DFT results

[HSE06@PBE] Na2GeO2 [P2_12_12_1, orthorhombic], lattice parameters set to Na2SnO2 values: calculated smallest direct gap = 3.510 eV
[PBE+D3] MgZnO2 [P3m1, trigonal]: calculated smallest direct gap = 1.799 eV [experiment: MgZnO2 (alloy, P63mc): band gap 4.5 eV (film)]
[DFT-HSE06] YAl3Ga2N6 [P3m1, trigonal], -3.6% (0001) biaxial strain, out-of-plane dimension fixed: calculated smallest direct gap = 1.673 eV
[DFT-PBE] tetragonal BaTiO3 [P4mm], -3% biaxial strain in the (100) plane: calculated smallest direct gap = 2.061 eV [experiment: unstrained BaTiO3 (P4mm): smallest direct gap 3.05 eV (298 K, optical absorption)]
[r2SCAN0] NiPS3 [C2/m, monoclinic], biaxially strained by -0.75% in the (001) plane: calculated smallest direct gap = 4.257 eV, largest atomic spin magnetic moment = 1.632 μ_B [experiment: unstrained NiPS3 (C2/m): ordered moment 1.05 μB (for Ni, by neutron diffraction); unstrained NiPS3 (monoclinic, C2/m): band gap 1.6 eV (approximate)]
[DFT-HSE06] Sr2ZrPbO6 [P4/mmm, tetragonal]: calculated smallest direct gap = 2.364 eV
[PBE0@PBE] YLuO3 [P3m1, trigonal], -3% (0001) biaxial strain, out-of-plane dimension fixed: calculated smallest direct gap = 7.049 eV
[DFT-PBEsol] AlTaO4 [Cmc2_1, orthorhombic], under 10 GPa: calculated smallest direct gap = 2.899 eV
[PBE0@PBE] MgSnO2 [P4mm, tetragonal], under 6 GPa: calculated smallest direct gap = 2.974 eV
[GW (G0W0@PBE)] CdI2-type HfS2, ε_[11-20] = +2%, uniaxial: calculated smallest direct gap = 2.837 eV
[PBE0@PBE] W2Se3Te [P3m1, trigonal], under 2 GPa: calculated smallest direct gap = 2.459 eV
[HSE06@PBE] rocksalt CsH: calculated smallest direct gap = 3.238 eV [experiment: band gap 4.4 eV (at zero pressure)]
[GLLB-SC] GeSi2N4 [P2_1/m, monoclinic]: calculated smallest direct gap = 5.684 eV
[PBE0@PBE] HfSSe [P3m1]: calculated smallest direct gap = 3.189 eV
[HSE06@PBE] Al5PAs4 [I-4]: calculated smallest direct gap = 2.550 eV
[HSE06@PBE] tetragonal MgF2, biaxially strained by +0.5% in the (001) plane: calculated smallest direct gap = 9.303 eV [experiment: unstrained MgF2 (P42/mnm): band gap 12.4 eV (reflectance)]